{"formula": "Mo₈W₃V", "sg": "Immm", "xc": "DFT (r2SCAN)", "DOS at EF with SOC [per eV per atom]": 0.48}
{"formula": "Bi₂Ti₄P", "sg": "I4/mcm", "xc": "DFT (r2SCAN)", "cell volume per atom [Å³/atom]": 19.0}
{"formula": "GaInIrCa", "sg": "C2/m", "xc": "DFT (r2SCAN)", "width of the hyperbolic frequency range [eV]": 0.00, "mean imaginary dielectric constant ε₂ due to interband transitions at wavelengths of 800 to 2500 nm": 28}
{"formula": "In₃Se₂S₂", "sg": "C2/m", "xc": "DFT (r2SCAN)", "cell volume per atom [Å³/atom]": 24.0}
{"formula": "IrFe₃La₄Si₄", "sg": "P4̄m2", "xc": "DFT (r2SCAN)", "avg. Bader vol. (La) [Å³]": 25.6, "avg. Bader vol. (Fe) [Å³]": 13.5, "avg. Bader vol. (Ir) [Å³]": 22.1, "avg. Bader vol. (Si) [Å³]": 21.0}
{"formula": "CsAsSe2", "sg": "P21/c", "xc": "r²SCAN+rVV10", "theoretical E_gap [eV]": 1.81}
{"formula": "Pt₇InGe₂Bi₂", "sg": "I4/mmm", "xc": "DFT (r2SCAN)", "electron occupation of the 6p subshell per bismuth atom": 3.0, "mean energy of the filled bismuth 6p states measured from the Fermi level [eV]": -3.47}
{"formula": "C₇H₂BrF₄NO", "sg": "P1̄", "xc": "r²SCAN+rVV10", "mean net atomic charge of C from Bader analysis [e]": 0.47, "mean net atomic charge of H from Bader analysis [e]": 0.38, "mean net atomic charge of O from Bader analysis [e]": -0.75, "mean net atomic charge of N from Bader analysis [e]": -0.64, "mean net atomic charge of Br from Bader analysis [e]": 0.06, "mean net atomic charge of F from Bader analysis [e]": -0.67}
{"formula": "C₇H₉ClN₄O₂", "sg": "P1̄", "xc": "r²SCAN+rVV10", "elastic constant C24 [GPa]": 1.5, "elastic constant C25 [GPa]": -2.8, "elastic constant C26 [GPa]": 0.3, "elastic constant C34 [GPa]": -3.6, "elastic constant C35 [GPa]": 7.9, "elastic constant C36 [GPa]": -3.1}
{"formula": "AgLa₄GeN", "sg": "Cmcm", "xc": "DFT (r2SCAN)", "modulus of rigidity (G) [GPa]": 25.3, "elastic modulus (E) [GPa]": 67.0, "Poisson ratio": 0.32, "density ρ [g/cm^3]": 6.37, "bulk modulus (K) [GPa]": 63.2, "universal anisotropy index A^U": 0.84}
{"formula": "Al₄La₃Si₂", "sg": "C2/m", "xc": "DFT (r2SCAN)", "elastic constant C44 [GPa]": 63.4, "elastic constant C55 [GPa]": 48.7, "elastic constant C66 [GPa]": 63.1, "elastic constant C15 [GPa]": -20.1, "elastic constant C25 [GPa]": -2.8, "elastic constant C35 [GPa]": -15.5}
{"formula": "Pd₂Ni", "sg": "Pnma", "xc": "DFT (r2SCAN)", "magnetic moment per atom [μB/atom]": 0.54}
{"formula": "MnKHP₃O₁₀", "sg": "P1̄", "xc": "r²SCAN+U", "magnetization [T]": 0.22}
{"formula": "AlCuZr₂", "sg": "P4/mmm", "xc": "DFT (r2SCAN)", "cell volume per atom [Å³/atom]": 18.1}
{"formula": "CuPdSr₆", "sg": "R3̄", "xc": "DFT (r2SCAN)", "magnetization [T]": 0.008, "degree of spin polarisation at the Fermi energy [%]": 4}
{"formula": "CeLiK₂Cl₆", "sg": "P2₁/c", "xc": "r²SCAN+U", "formation energy relative to the convex hull [meV per atom]": 39, "density ρ [g/cm^3]": 2.62}
{"formula": "U₂YTl₃Te₆", "sg": "C2/m", "xc": "r²SCAN+rVV10", "conduction-band effective mass along b [m_0]": 0.45, "effective mass of electrons along the crystallographic a axis [m_0]": 0.46, "electron effective mass perpendicular to the ab plane [m_0]": 3.2}
{"formula": "Ba2SrSbN", "sg": "P4/mmm", "xc": "r²SCAN+rVV10", "E_f [eV per atom]": -1.08}
{"formula": "YbAuAl", "sg": "Pnma", "xc": "DFT (r2SCAN)", "elastic constant C44 [GPa]": 55.2, "elastic constant C55 [GPa]": 21.7, "elastic constant C66 [GPa]": 32.6}
{"formula": "KIn2F7", "sg": "Immm", "xc": "r²SCAN shifted to the HSE06 gap", "refractive index along the a axis at 589 nm": 1.48, "n (E ∥ b, λ = 589 nm)": 1.47, "index of refraction along c at a wavelength of 589 nm": 1.48}
{"formula": "C₄H₄Cl₆Ga₂N₂", "sg": "P2₁/c", "xc": "r²SCAN+rVV10", "electron occupation of the 2p subshell per nitrogen atom": 3.5, "occupied N 2p band center relative to the valence band maximum [eV]": -5.19, "electron occupation of the 1s subshell per hydrogen atom": 0.7, "occupied H 1s band center relative to the valence band maximum [eV]": -5.77, "electron occupation of the 3p subshell per chlorine atom": 5.4, "occupied Cl 3p band center relative to the valence band maximum [eV]": -1.04}
{"formula": "VCr", "sg": "Imma", "xc": "DFT (r2SCAN)", "electron occupation of the 3d subshell per vanadium atom": 3.9, "mean energy of the filled vanadium 3d states measured from the Fermi level [eV]": -1.59, "electron occupation of the 3d subshell per chromium atom": 5.2, "mean energy of the filled chromium 3d states measured from the Fermi level [eV]": -1.71}
{"formula": "Sc₂MgF₈", "sg": "C2/m", "xc": "DFT (r2SCAN)", "formation energy relative to the convex hull [meV per atom]": 30, "cohesive energy Ec [eV per atom]": 5.64, "density ρ [g/cm^3]": 3.41}
{"formula": "Sn₂Te₅", "sg": "C2/m", "xc": "r²SCAN+rVV10", "EFG tensor eigenvalue Vzz for Sn [×10²¹ V/m²]": -14.3, "tin electric field gradient (EFG) asymmetry parameter": 0.11}
{"formula": "Ga₂Ni₂Sr", "sg": "I4/mmm", "xc": "DFT (r2SCAN)", "N(EF) [per eV per atom]": 0.68}
{"formula": "Zr₅CN₄", "sg": "R3̄m", "xc": "DFT (r2SCAN)", "Zr 4d projected DOS at the Fermi level (states/eV per Zr atom)": 0.46, "C 2p projected DOS at the Fermi level (states/eV per C atom)": 0.12, "N 2p projected DOS at the Fermi level (states/eV per N atom)": 0.11}
{"formula": "Gd-211 (Gd211)", "xc": "r²SCAN+U", "electron occupation of the 5p subshell per barium atom": 5.9, "occupied Ba 5p band center relative to the valence band maximum [eV]": -11.19, "electron occupation of the 5d subshell per gadolinium atom": 1.3, "occupied Gd 5d band center relative to the valence band maximum [eV]": -2.68, "electron occupation of the 4f subshell per gadolinium atom": 7.1, "occupied Gd 4f band center relative to the valence band maximum [eV]": -2.41}
{"formula": "Cr₂CuO₅", "sg": "C2/c", "xc": "r²SCAN+U", "E_f [eV per atom]": -1.65}
{"formula": "BaSr3Au3", "sg": "Cmcm", "xc": "DFT (r2SCAN)", "daylight transmittance of a 10 nm film [%]": 51, "width of the hyperbolic frequency range [eV]": 0.00, "mean imaginary dielectric constant ε₂ due to interband transitions at wavelengths of 800 to 2500 nm": 28}
{"formula": "Sr3Rh4Sn13", "sg": "Pm-3n", "experimental value": "volume 23.54 Å³/atom (diffraction)", "xc": "DFT (r2SCAN)", "cell volume per atom [Å³/atom]": 24.0}
{"formula": "Zn₃Pt₂", "sg": "Fdd2", "xc": "DFT (r2SCAN)", "worst-axis resistivity scaling figure of merit ρ0 × λ [×10⁻¹⁶ Ω m²]": 15.4}
{"formula": "MnTi₈Si₂", "sg": "Immm", "xc": "DFT (r2SCAN)", "N(EF) [per eV per atom]": 0.67}